DFT results

formula	symmetry	functional	result	lab value
Rh5CuGa4	P4/mmm	r²SCAN	DOS(E_F) 0.30 per eV per atom	-
TaO2F	Cc	r²SCAN	calculated direct band gap with SOC 3.13 eV	TaO2F (perovskite-type with empty A site, Pm-3m): band gap 4.1 eV (powder, diffuse reflectance)
Sn3IrLa3	C2/m	r²SCAN	ΔE_f -0.88 eV atom⁻¹	-
RhCo3S6	R-3	r²SCAN	energy above the convex hull 58 meV per atom; cohesive energy 4.23 eV atom⁻¹; density 5.05 g/cc	-
CrHf3S6	R-3	r²SCAN	modulus of the sulfur nuclear quadrupole coupling e²Qq/h 4.35 MHz; S NQR frequency ν_NQR (highest line) 2.38 MHz	-
GaCu6O8	Fm-3m	r²SCAN	magnetic moment 0.07 μB per atom	-
CaYAsSe	R3m	r2SCAN+rVV10	dE_g/dP -49.9 meV/GPa; calculated dE_g/d ln V 3.19 eV; calculated direct band gap deformation potential ∂E_g,dir/∂ln V 2.40 eV; bulk modulus B 64.0 GPa	-
MgSO3·6H2O	R3	r2SCAN+rVV10	number of electrons in occupied 1s states per H atom 0.4; centroid of the occupied H 1s PDOS (E_VBM = 0) -7.44 eV; number of electrons in occupied 3p states per S atom 2.1; centroid of the occupied S 3p PDOS (E_VBM = 0) -4.74 eV; number of electrons in occupied 2p states per O atom 5.0; centroid of the occupied O 2p PDOS (E_VBM = 0) -4.05 eV	-
C6H8N4S	C2/c	HSE	calculated lowest direct bandgap 3.93 eV; calculated E_gap with SO coupling 3.90 eV	-
Ti2MnSe4	C2/m	r²SCAN	magnetic moment 0.43 μB per atom	-
Co6Mn5Sb	Immm	r²SCAN	elastic stiffness constant C44 144 GPa; elastic stiffness constant C55 78.0 GPa; elastic stiffness constant C66 150 GPa	-
Fe2Sr2O5	Pbam	r2SCAN+U	G 57.9 GPa; elastic modulus 150 GPa; Poisson's ratio ν 0.30; density 5.22 g/cc; bulk modulus B 122 GPa; universal elastic anisotropy (A_U) 1.1	-
ScTaRu2	Fm-3m	r²SCAN	interband part of Im ε(ω) at a photon energy of 3 eV 23; interband part of Im ε(ω) at a photon energy of 5 eV 14	-
PuCdF6	R-3m	r2SCAN+U	EFG V_zz (Cd) -0.56 ×10²¹ V/m²; EFG asymmetry (Cd) 0.00; EFG V_zz (F) 7.91 ×10²¹ V/m²; EFG asymmetry (F) 0.05	-
InMnRh2	P4/mmm	r²SCAN	ΔE_f -0.50 eV atom⁻¹	-
Np2AsH2Se	P-3m1	r²SCAN	calculated E_gap with SO coupling 0.00 eV	-
MnRbO4	Pnma	r²SCAN	average Bader charge of Rb 0.92 e; average Bader charge of Mn 2.07 e; average Bader charge of O -0.75 e	-
AuMnTe2	P21/m	r2SCAN+rVV10	ΔE_f -0.22 eV atom⁻¹	-
Cu3PtY2Ge4	P-4m2	r²SCAN	intraband plasma frequency 4.68 eV; rms Fermi velocity ⟨v_F²⟩^(1/2) 6.69 ×10⁵ m/s; ρ·λ 16.0 ×10⁻¹⁶ Ω m²; lowest free-carrier plasma energy 4.19 eV; ω_p,max 4.90 eV; resistivity × MFP along the best axis 14.5 ×10⁻¹⁶ Ω m²	-
VIrNiS4	Imma	r²SCAN	magnetic moment 0.05 μB per atom	-
ScSeBr	Pmmn	r2SCAN+rVV10 shifted to the HSE06 gap	calculated absorption onset energy minus bandgap 0.45 eV; energy at which direct absorption first reaches 10 per micrometre 3.19 eV; optical absorption coefficient for vertical transitions at a wavelength of 589 nm 0.00 per μm; limiting efficiency of a 0.5-micrometre-thick solar cell based on the direct absorption spectrum 5.8 %	-
NiAg2F6	P42/mnm	r2SCAN+U	magnetic moment at the Ag site 0.55 Bohr magnetons; magnetic moment at the Ni site -1.64 Bohr magnetons	-
MnCr2GeS6	R3	r²SCAN	elastic stiffness constant C15 2.1 GPa	-
La6Al2CO	Fm-3m	r²SCAN	EFG V_zz (La) -21.6 ×10²¹ V/m²; EFG asymmetry (La) 0.00; modulus of the lanthanum nuclear quadrupole coupling e²Qq/h 107 MHz; La NQR frequency ν_NQR (highest line) 23.0 MHz; EFG V_zz (Al) 0.00 ×10²¹ V/m²; EFG V_zz (C) 0.00 ×10²¹ V/m²	-